Calculated properties

Crystal  Space group  System  Theory  Remark  Result  measured
MgZn$_7$O$_8$  No. 12  neutral native O interstitial, pure-element reservoirs, 48-atom supercell  r2SCAN+rVV10  -  defect formation enthalpy ΔH$_f$ 1.89 eV  -
monoclinic tantalum ditelluride  No. 12  I substituting for Te (site 2 of 3), 1/18 substitution  rVV10  doubtful: the cells may differ in a second way, such as a distortion that only some of them made, so their differences needn't come from the stated change  density of states N(E) averaged over approximately E$_F$ ± 0.4 eV 0.413 states/eV per atom  -
Mg2TaN3  C2/c  -  vdW-DF-C09  doubtful: it includes the strain energy of another functional's geometry  ΔE$_f$ -1.46 eV/atom  -
Ga$_2$Al$_3$  No. 166  (10$\bar{1}$1) facet, film 5.0 angstroms in thickness  r2SCAN meta-GGA  -  theoretical bandgap energy 0.00 eV  -
OsRuP$_4$  No. 10  (110) facet, film 5.0 angstroms in thickness  vdW-DF-cx  -  E$_{vac}$ − E$_{CBM}$ 4.66 eV  -
Fe$_4$Co$_6$NiPd$_5$  No. 2  -  EAM (force field)  doubtful: the cells may differ in a second way, such as a distortion that only some of them made, so their differences needn't come from the stated change  energy relative to the composition-weighted average of Fe$_2$Co$_3$Ni$_3$ and Fe$_2$Co$_3$Pd$_3$ in their C2/m forms 4.978 meV per atom  -
TiCoAl  No. 107  -  PBEsol+SOC  -  density of states N(E) averaged over approximately E$_F$ ± 0.2 eV 0.967 states/eV per atom  -
SrMgZnGa$_2$  No. 119  Cd substituting for Ga, 1/10 substitution  HISS  -  density of states N(E) averaged over approximately E$_F$ ± 0.4 eV 0.366 states/eV per atom  -
Ag2TeS  Pc  neutral Ag vacancy (next to 3 Ag, 2 S and 1 Te), 32-atom cell, from the pure elements  HSE06 hybrid DFT  doubtful: it includes the strain energy of another functional's geometry  defect formation enthalpy ΔH$_f$ 0.49 eV  -
FePd$_2$O$_6$  -  neutral antisite Pd on the Fe sublattice in a sheet, 36-atom host supercell  TM  doubtful  E$_{vac}$ − E$_{CBM}$ 7.05 eV  -
CsPb$_2$F$_5$  No. 139  (100) facet, film 9.4 angstroms in thickness  HSEsol  doubtful: the cells may differ in a second way, such as a distortion that only some of them made, so their differences needn't come from the stated change  valence band maximum below the vacuum level 6.44 eV  -
La$_6$NSe$_3$S$_2$  No. 12  (010) facet, film 18.4 angstroms in thickness  r2SCAN meta-GGA  -  vacuum work function 2.51 eV  -
FeMoO4Cl  P4/nmm  -  PBEsol+SOC  not the ground state  maximum local spin moment 3.876 μB; highest atom-resolved orbital moment m$_L$ in absolute value 0.011 μB  -
ZnBi$_2$F$_8$  No. 12  -  r2SCAN+D3(BJ)  -  theoretical bandgap energy 5.07 eV  -
Mg$_4$CdZnSe$_6$  No. 10  neutral Se-site vacancy (site 4 of 4), pure-element reservoirs, 24-atom supercell  optPBE-vdW  doubtful: it includes the strain energy of another functional's geometry  defect formation enthalpy ΔH$_f$ 3.64 eV  -
TiCoNi$_2$Al$_2$  -  slab model of the (010) surface, film thickness ~12 Å, plane indexed on the ordered lattice, Si replacing the outermost Al atoms  DFT (PBEsol)  -  density of states N(E) averaged over approximately E$_F$ ± 0.2 eV 0.638 states/eV per atom  -
TaCo$_2$  No. 227  -  DFT (PBEsol)  -  cell parameter a 6.638 Å; density ρ 13.57 g/cm^3; ⟨d$_{NN}$⟩ 2.482 Å; avg. distance from Co to its 6 NNs 2.347 Å  a = 6.71 Å (diffraction); TaCo2 (α, MgZn2 type, P63/mmc): density = 12.73 g/cm³ (X-ray density, X-ray diffraction)
SrHgSn  No. 36  -  TM  doubtful: the cell isn't fully relaxed  density of states N(E) averaged over approximately E$_F$ ± 0.4 eV 0.171 states/eV per atom  -
Ag$_7$In$_3$  No. 12  (100) facet, film 7.3 angstroms in thickness  BEEF-vdW  doubtful: it includes the strain energy of another functional's geometry  E$_{surf}$ 0.61 J m-2  -
NiSnBi  -  slab model of the (11$\bar{2}$0) surface, thickness t ≈ 8 Å (ordered-cell indices)  DFT (PBEsol)  doubtful  density of states N(E) averaged over approximately E$_F$ ± 0.2 eV 0.463 states/eV per atom  -
CoNi$_7$  No. 187  neutral Ni-site vacancy (site 2 of 3), 24-atom supercell, Ni-rich conditions  optPBE-vdW  doubtful: it includes the strain energy of another functional's geometry  defect formation enthalpy ΔH$_f$ 1.11 eV  -
YCoGe$_2$  No. 63  (100) facet, film 6.1 angstroms in thickness  SG4  doubtful: it includes the strain energy of another functional's geometry  E$_{surf}$ 1.59 J m-2  -
BaLaAuTe$_3$  No. 11  neutral Te-site vacancy (next to 3 Au, 2 Ba and 1 La), 24-atom host supercell  r2SCANh  -  theoretical widest band gap in the vicinity of the Fermi level 1.361 eV; theoretical energy gap between occupied and unoccupied states 1.361 eV  -
YRh$_2$Sn  No. 194  neutral antisite Rh on the Y sublattice, 32-atom host supercell  r2SCAN+SOC  -  density of states N(E) averaged over approximately E$_F$ ± 0.4 eV 0.691 states/eV per atom  -